Computed values

Formula & Symmetry & Case & lab value & Functional & Remark & Result \\
\hline
SSe$_5$Sn$_2$Ta & Cm, no. 8 & neutral selenium vacancy (site 3 of 5), 27-site supercell & - & r²SCAN+rVV10 & - & DOS near E$_F$ (about ±0.4 eV) 0.301 states/eV per atom \\
delta-AuSn & P6$_3$/mmc, no. 194 & - & - & SCAN & - & DOS near E$_F$ (about ±0.4 eV) 0.322 states/eV per atom \\
Al$_4$CoPt$_2$ & R-3m, no. 166 & neutral aluminum interstitial, 28-site supercell & - & PBEsol & - & DOS near E$_F$ (about ±0.4 eV) 0.340 states/eV per atom; spin polarization around the Fermi energy 0.82 %; cell spin magnetic moment 0.532 μB; maximum local spin moment 0.495 μB \\
Ca$_2$GaP$_3$Pt$_7$ & I-4m2, no. 119 & neutral gallium-on-platinum antisite defect (site 1 of 4), 26-site supercell & - & r²SCAN+D3(BJ)-ATM & - & DOS near E$_F$ (about ±0.4 eV) 0.341 states/eV per atom \\
B$_2$TiW & Amm2, no. 38 & - & - & r²SCAN+SOC & - & DOS near E$_F$ (about ±0.4 eV) 0.209 states/eV per atom \\
CuMg$_2$Sc$_3$ & P4/mmm, no. 123 & lithium-on-magnesium substitution, 1 of 8 replaced & - & PBEsol & - & DOS near E$_F$ (about ±0.4 eV) 1.057 states/eV per atom \\
B2 AlIr & Pm-3m, no. 221 & - & - & PBEsol+SOC & - & DOS near E$_F$ (about ±0.4 eV) 0.355 states/eV per atom \\
CrMn$_4$W & F-43m, no. 216 & - & - & HSE06 & - & DOS near E$_F$ (about ±0.4 eV) 0.878 states/eV per atom \\
Hg$_2$Yb & P6/mmm, no. 191 & tantalum-on-ytterbium substitution, 1 of 12 replaced & - & PBEsol & doubtful: the average over energy may be far from the value at the Fermi level itself, and can even change the other way & DOS near E$_F$ (about ±0.4 eV) 3.565 states/eV per atom \\
O$_2$PbZr$_2$ & I4/mmm, no. 139 & neutral boron interstitial, 25-site supercell & - & HSEsol & - & DOS near E$_F$ (about ±0.4 eV) 0.237 states/eV per atom \\
C$_4$Si$_2$Ta$_3$Ti$_3$ & P-3m1, no. 164 & neutral carbon interstitial, 48-site supercell & - & HSE06 & - & DOS near E$_F$ (about ±0.4 eV) 0.260 states/eV per atom \\
TiNbNi2Si4 & P4mm & neutral Ni vacancy, 32-atom cell & - & r²SCAN+rVV10 & - & DOS near E$_F$ (about ±0.4 eV) 0.507 states/eV per atom; spin polarization around the Fermi energy -3.18 %; cell spin magnetic moment 2.722 μB; maximum local spin moment 0.442 μB \\
Al$_4$Ba$_2$GeSi$_3$ & P-4m2, no. 115 & - & - & LDA & - & DOS near E$_F$ (about ±0.4 eV) 0.360 states/eV per atom \\
rock-salt CrN & Fm-3m & - & ordered moment = 2.4 μB (for Cr, in the orthorhombic phase below the Néel point, by neutron diffraction) & HLE17 & not the ground state & DOS near E$_F$ (about ±0.4 eV) 0.331 states/eV per atom; spin polarization around the Fermi energy 84.10 %; maximum local spin moment 3.016 μB \\
La2CoMnO6 & P21/c & - & - & SOGGA & - & DOS near E$_F$ (about ±0.4 eV) 0.376 states/eV per atom; spin polarization around the Fermi energy -88.11 %; maximum local spin moment 2.763 μB \\
Cu$_3$Ge$_2$La & P6$_3$/mmc, no. 194 & silicon-on-germanium substitution, 1 of 12 replaced & - & MS1 & - & DOS near E$_F$ (about ±0.4 eV) 0.379 states/eV per atom \\
Sc2SnAs & R-3m & neutral Sc-on-Sn antisite, 28-atom cell & - & r²SCAN & - & DOS near E$_F$ (about ±0.4 eV) 0.562 states/eV per atom \\
TaSe2 & P-6m2 & Sr substituting for Ta (site 3 of 3), 1 in 16 & - & r²SCAN+D3(BJ)-ATM+SOC & - & DOS near E$_F$ (about ±0.4 eV) 0.559 states/eV per atom \\
Pd6CuGa & P4/mmm & - & - & PBEsol & - & DOS near E$_F$ (about ±0.4 eV) 0.893 states/eV per atom \\
Mo$_3$Te$_8$Ti & Pmm2, no. 25 & - & - & LDA & - & DOS near E$_F$ (about ±0.4 eV) 0.468 states/eV per atom \\
AlPd$_3$Pt$_4$ & C2/m, no. 12 & zinc-on-aluminum substitution, 1 of 4 replaced & - & r²SCAN & - & DOS near E$_F$ (about ±0.4 eV) 0.949 states/eV per atom \\
Ge2Si3C3 & Pm & - & - & r²SCAN+SOC & - & DOS near E$_F$ (about ±0.4 eV) 0.168 states/eV per atom \\
Sb$_3$Sn$_4$Te & Cmmm, no. 65 & neutral antimony vacancy (site 1 of 2), 32-site supercell & - & HSE12s & - & DOS near E$_F$ (about ±0.4 eV) 0.418 states/eV per atom \\
HfRh$_6$Si$_4$ & P-6m2, no. 187 & - & - & rVV10 & - & DOS near E$_F$ (about ±0.4 eV) 0.413 states/eV per atom \\